compound & symmetry & system & method & remark & result & observed \\
\hline
Al2MoVN4 & P3m1 & - & LAK & doubtful: it includes the strain energy of another functional's geometry & ΔHf -0.8 eV/atom & - \\
PdAu2InSb2 & P-4m2 & - & r2SCAN-L & - & ΔHf 0.0 eV/atom & - \\
SrAg2Se2 & P-3m1 & - & SCAN & - & electron effective mass 0.13 m₀ & - \\
PdPt2Se6 & R-3 & - & r²SCAN & doubtful: it includes the strain energy of another functional's geometry & mixing enthalpy with respect to P-3m1 PdSe2 and P-3m1 PtSe2 6.889 meV per atom & - \\
TiRu5Si4 & P4/mmm & - & r²SCAN & - & density of states within about 0.2 eV of the Fermi energy 0.268 states/eV per atom & - \\
V2MnIr3 & P4/mmm & - & PET-OMat-S (machine-learned potential) & - & ω_max(Γ) of the simulation cell 242.4 cm^-1 & - \\
ScPt2Zn & P4/mmm & - & PBEsol+SOC & - & ΔHf -0.9 eV/atom & - \\
LaYLuAlO6 & R3 & - & r2SCAN+D3(BJ) & doubtful & orientationally averaged effective hole mass (harmonic average) 1.717 m₀ & - \\
Ga2AlBN4 & P-42m & - & r²SCAN & - & frequency of the lowest Γ-point optical mode (negative values denote imaginary frequencies) 217.2 cm^-1; average κL at room temperature 79.07 W/(m K); lattice thermal conductivity perpendicular to the c axis at room temperature 84.81 W/(m K); κL,c(300 K) 67.58 W/(m K); isotropic average of the lattice thermal conductivity tensor at room temperature in the absence of isotopic disorder 85.39 W/(m K) & - \\
In3Te4 & R-3m & uniaxial strain ε = +0.75% along [1-100] & LDA & - & density of states within about 0.2 eV of the Fermi energy 0.248 states/eV per atom; strain-induced change in total energy 0.305 meV per atom; stress along the uniaxial loading direction (positive for tension) 0.436 GPa & - \\
GeI2 & P3m1 & - & rVV10 & without LO-TO splitting & highest optical phonon frequency at Γ 176 cm^-1 & - \\
TaVC2 & Pmmn & - & PBEsol+DMFT & - & maximum long-time d-shell magnetic moment in the paramagnetic phase 0.197 Bohr magnetons; maximum equal-time d-shell moment 1.765 Bohr magnetons; quasi-particle mass in units of the bare band mass 1.178 & - \\
LaScO2Te & I4mm & - & PBEsol & - & volume 19 Å³ per atom & - \\
CsLiSnBr4Cl2 & C2 & (001) plane strained biaxially by -2% & HSE06 & without LO-TO splitting & highest optical phonon frequency at Γ 298 cm^-1 & - \\
Y6Al5InO18 & Cm & - & r²SCAN & - & electron effective mass 0.58 m₀ & - \\
KNaZnTe2 & I-4m2 & - & HSE06 & - & calculated direct band gap 1.876 eV & - \\
Ba2OS & R-3m & - & r²SCAN & - & ΔHf -2.5 eV/atom & - \\
GaAs & - & - & r²SCAN & - & volume 23 Å³ per atom & volume 22.59 Å³/atom (diffraction) \\
KRbNaInF6 & F-43m & - & HSE06 & - & calculated band-gap energy 7.7 eV & - \\
Pd4Pt & Fmmm & - & PET-OMat-S (machine-learned potential) & - & volume 15 Å³ per atom & - \\
MgCd2ZnTe4 & R3m & - & r²SCAN & - & frequency of the lowest Γ-point optical mode (negative values denote imaginary frequencies) 25.40 cm^-1; average high-frequency dielectric constant 6.867; long-wavelength refractive index n∞ averaged over polarisation directions 2.620 & - \\
TiHfPtSe6 & P312 & - & optB88-vdW & doubtful & electron effective mass 1.28 m₀ & - \\
ordered AlP0.8Sb0.2 & I-4m2 & - & r²SCAN & - & calculated band-gap energy 1.0 eV & - \\
GaAl4P4Bi & R3m & - & PBEsol & - & frequency of the lowest Γ-point optical mode (negative values denote imaginary frequencies) 31.49 cm^-1 & - \\
ordered In0.75Al0.25Sb & Amm2 & - & r²SCAN & - & volume 34 Å³ per atom & - \\
LaGaZn & C2/m & on the lattice of LaGaAl & vdW-DF-cx & - & density of states within about 0.2 eV of the Fermi energy 0.700 states/eV per atom & - \\
K2TaRuO6 & Fm-3m & - & TM & not the ground state; doubtful: the cells may be in different spin or electronic states, so their differences needn't come from the stated change & density of states within about 0.2 eV of the Fermi energy 0.327 states/eV per atom & - \\
Sc5Ir & C2/m & - & PET-MAD-S 1.6 (machine-learned potential) & - & G_VRH 34.55 GPa; Hill-averaged Young's modulus 87.72 GPa; Hill-averaged Poisson ratio 0.269; vL (polycrystal) 4.573 km s⁻¹; transverse elastic wave velocity in the polycrystal 2.569 km s⁻¹; Debye temperature derived from elastic moduli 303.5 K & - \\
CaMg2P2O8 & P-3 & - & r²SCAN & - & frequency of the lowest Γ-point optical mode (negative values denote imaginary frequencies) 90.30 cm^-1; average high-frequency dielectric constant 2.403; long-wavelength refractive index n∞ averaged over polarisation directions 1.550; birefringence Δn (ne − no) 0.001 & - \\
Pb3ZnSe4 & P4/mmm & - & PBEsol & - & frequency of the lowest Γ-point optical mode (negative values denote imaginary frequencies) -116.0 cm^-1 & - \\
BaIrRhC2 & I-4m2 & - & LDA & - & ΔHf 0.1 eV/atom & - \\
L12 TiPd3 & - & - & PET-OMat-S (machine-learned potential) & - & frequency of the lowest Γ-point optical mode (negative values denote imaginary frequencies) 127.0 cm^-1 & - \\